Computed values

DFT-HSE06 gives InAl2BN4 (P2/m, #10) a volume of 9.1 Å³ per atom.
DFT-r2SCAN gives intermetallic V11Co (Immm, #71) a volume of 12.9 Å³ per atom.
DFT-PBEsol gives corundum-type V2O3 (R-3c) (+3% uniaxial strain along [11-20]) (remark: doubtful) a volume of 9.5 Å³ per atom. In the lab, unstrained V2O3 (R-3c) shows a volume of 9.91 Å³/atom (diffraction).
MACE-MPA-0 (machine-learned potential) gives B2 IrAl (Pm-3m, #221) (16 GPa) a volume of 12.9 Å³ per atom.
SevenNet-l3i5 (machine-learned potential) predicts that ordered Cs0.5Rb0.5Ag3Se2 (Cm, #8) has a volume of 26.8 Å³ per atom.
DFT-PBEsol gives the indium cobalt sulfide InCo5S8 (C2/m, #12) a volume of 14.9 Å³ per atom.
PET-MAD-S 1.6 (machine-learned potential) gives LaYO3 (Pm-3m) a volume of 15.7 Å³ per atom.
DFT-r2SCAN predicts that the nickel ruthenium fluoride NiRuF6 (P312, #149) has a volume of 11.6 Å³ per atom.
DFT-r2SCAN predicts that the potassium silver titanium sulfide K2Ag2TiS4 (C222, #21) (ordering with C222 symmetry, 100% of pairs unlike) has a volume of 25.3 Å³ per atom.
DFT (LDA) predicts that CsCaSbCl6 (P312, #149) (+1% (0001) biaxial strain) (remark: doubtful: it relaxed to a cell whose proportions differ from the given one's by over 8%) has a volume of 31.5 Å³ per atom.
DFT-PBEsol gives UReB3 (P63/mmc) (+3.6% biaxial strain in the (0001) plane) a volume of 11.8 Å³ per atom. As measured, unstrained UReB3 (P63/mmc) has a volume of 11.40 Å³/atom (diffraction).
DFT-PBEsol gives Sc3Ag3Te2Se4 (C2/m) a volume of 22.3 Å³ per atom.
OFR2 predicts that AlPS2 (P2/c, #13) has a volume of 18.5 Å³ per atom.
r2SCAN+rVV10 gives the hafnium zirconium niobium telluride HfZr2NbTe8 (C2/m, #12) a volume of 29.8 Å³ per atom.
r2SCAN+D3(BJ) gives C7H5BrS2 (P2_1, #4) a volume of 13.3 Å³ per atom.
DFT-r2SCAN predicts that the cadmium mercury sulfide Cd6HgS7 (R3m, #160) has a volume of 25.6 Å³ per atom.
PET-OMat-S (machine-learned potential) predicts that Hf4C2AsS (P-6m2, #187) (+0.5% [0001] uniaxial strain) has a volume of 15.4 Å³ per atom.
r2SCAN-L gives InAl5P2As4 (Cm, #8) a volume of 22.8 Å³ per atom.
EAM (force field) predicts that intermetallic Ti3Pd5 (P4/mmm, #123) (remark: doubtful: it relaxed to a cell whose proportions differ from the given one's by over 8%) has a volume of 16.4 Å³ per atom.
DFT-PBEsol gives intermetallic VIr3Ga2 (P4/mmm, #123) (5 GPa) a volume of 13.4 Å³ per atom.
r2SCAN+rVV10 predicts that LaNi (P63/mmc) has a volume of 22.6 Å³ per atom.
MACE-MPA-0+D3(BJ) (machine-learned potential) predicts that C8H26Al2N4 (P-1) (at 4.5 GPa) has a volume of 7.5 Å³ per atom.
DFT-PBEsol gives Ni5Si (P-62m) (+0.75% uniaxial strain along [11-20]) a volume of 10.4 Å³ per atom.
DFT-HSE06 gives ordered Ta0.5Nb0.5Pd2 (Cmmm, #65) a volume of 15.7 Å³ per atom.
DFT-r2SCAN gives Ruddlesden-Popper Ba2SnO4 (-1% [110] uniaxial strain) a volume of 16.4 Å³ per atom. Experiment gives unstrained Ba2SnO4 (I4/mmm) a volume of 16.17 Å³/atom (diffraction).
SevenNet-l3i5 (machine-learned potential) gives the ruthenium nickel silicide Ru5NiSi6 (C2/m, #12) a volume of 12.6 Å³ per atom.
PET-OMAD-S (machine-learned potential) predicts that the bismuth nickel oxide BiNiO3 (R3c, #161) (+1% [0001] uniaxial strain) has a volume of 11.2 Å³ per atom.
rev-vdW-DF2 predicts that the tantalum tin sulfide TaSn3S8 (P-3m1, #164) (-1% (0001) biaxial strain) has a volume of 21.8 Å³ per atom.
DFT-PBEsol predicts that intermetallic ZrMn2Cd3 (P4/mmm, #123) has a volume of 18.0 Å³ per atom.
BEEF-vdW predicts that the calcium manganese iridium germanide CaMnIrGe2 (I-4m2, #119) has a volume of 18.2 Å³ per atom.
DFT-PBEsol predicts that α-TeO2 (P4_12_12, #92) (+2% [001] uniaxial strain) has a volume of 14.6 Å³ per atom. Experiment gives unstrained TeO2 (P41212) a volume of 14.70 Å³/atom (diffraction).
MACE-MPA-0 (machine-learned potential) predicts that the yttrium scandium aluminum nitride YSc2AlN4 (C2/m, #12) (+1% (010) biaxial strain) has a volume of 11.8 Å³ per atom.